| formula | space group | case | method | remark | result | expt. |
|---|---|---|---|---|---|---|
| BaCa3Sn2Bi2 | Fmmm | - | DFT (PBEsol) | doubtful: the cell and its end members may not have kept one structure | enthalpy of mixing ΔH_mix from the P4/mmm end members Ca₂SnBi and Ba₂SnBi 43.28 meV per atom | - |
| CuRhIr₂ | I-4m2 | - | WC | - | N(E) within ~0.2 eV of EF 1.026 states/eV per atom; average Fermi velocity 3.664 10⁵ m/s | - |
| BaNaSF | P4/nmm | - | AM05 | - | theoretical band gap 3.3 eV | - |
| Y10PN | P2/m | +2% biaxial strain in the (001) plane | DFT (PBEsol) | - | volume per atom 28 A^3/atom | - |
| WSnBaO₆ | P312 | - | DFT-LDA | - | θD^el 314.6 K | - |
| HfNb₂TaN₄ | Pmm2 | - | r2SCAN+SOC | - | volume per atom 11 A^3/atom | - |
| Sn₂CoI₆ | C2/m | at the lattice parameters of CoPb₂I₆ | r2SCAN+rVV10 | without LO-TO splitting | ω_max(Γ) 159 cm⁻¹ | - |
| PbZrCaO₅ | P-1 | +1.2% [100] uniaxial strain | DFT (PBEsol) | - | lowest zone-centre optic mode frequency (negative when imaginary) 63.86 cm⁻¹; average high-frequency dielectric constant 5.380; n_avg (long-wavelength limit, mean over directions) 2.319 | - |
| FeSi2 | Fm-3m | -0.5% biaxial strain in the (111) plane | DFT (PBEsol) | without LO-TO splitting | ω_max(Γ) 331 cm⁻¹ | - |
| L10 MnPt | - | - | optB88-vdW | - | N(E) within ~0.4 eV of EF 0.585 states/eV per atom; highest spin moment of any atom 3.542 μ_B | ordered moment = 4.3 μB (powder, for Mn, 295 K, neutron diffraction) |
| AuCuLa₂ | Amm2 | at the lattice parameters of La₂PtAu | BEEF-vdW | - | theoretical band gap 0.0 eV | - |
| HfSn4S3Se7 | P3m1 | - | r2SCAN+D3(BJ) | - | formation energy -0.7 eV/atom | - |